DFT results

| crystal | space group | case | experiment | functional | result |
|---|---|---|---|---|---|
| NbW3Mo2C3 | P3m1 | - | - | WC | density of electronic states g(E) within roughly 0.2 eV on either side of the Fermi level 0.468 states/eV per atom |
| NiSnF6 | R-3 | -3% uniaxial strain along [0001] | unstrained NiSnF6 (R-3): volume = 13.18 Å³/atom (diffraction) | LDA | average volume per atom 11.7 A^3/atom |